DFT results

Ga6Al4AsN3P6 [C2]
functional: PET-OMAD-S (machine-learned potential)
volume: 17.1 Å^3/atom

Ga4Al2PAs5 [R3]
functional: GGA-PBEsol
volume: 22.3 Å^3/atom

Cs2PdH4 [I4/mmm]
functional: HISS
volume: 24.8 Å^3/atom

PtAu2 [P-3m1]
functional: EAM (force field)
volume: 17.6 Å^3/atom

Mg2Sc2Zr [I4/mmm]
functional: GGA-PBEsol
volume: 22.8 Å^3/atom

Sc2SbAsS6 [Pm]
functional: HSE06+D3(BJ)
volume: 21.2 Å^3/atom

Np4O4IBr3 [I4mm]
functional: rev-vdW-DF2
volume: 21.3 Å^3/atom

Sr4Ag2Cu2BiAs3 [Imm2]
functional: PET-OMat-S (machine-learned potential)
volume: 25.7 Å^3/atom

W2Nb2VCr3C6 [Pm]
functional: MACE-MPA-0 (machine-learned potential)
volume: 10.6 Å^3/atom

RuIn3 [P42/mnm]
functional: r²SCAN
volume: 22.5 Å^3/atom

chalcopyrite AgAlTe2
functional: GGA-PBEsol
volume: 29.9 Å^3/atom
measured: volume 29.31 Å³/atom (diffraction)

WPd2Ag [P4/mmm]
functional: EAM (force field)
volume: 16.4 Å^3/atom

Zn6SnO8 [Fm-3m]
functional: r²SCAN
volume: 10.7 Å^3/atom

La3Rh2In2Ga [Amm2]
functional: HSEsol
volume: 24.2 Å^3/atom

perovskite SmRhO3
functional: MACE-MPA-0+D3(BJ) (machine-learned potential)
volume: 12.0 Å^3/atom
measured: volume 11.81 Å³/atom (294 K, diffraction)

Co4ZrNbGe4 [Cmmm]
functional: r²SCAN
volume: 14.0 Å^3/atom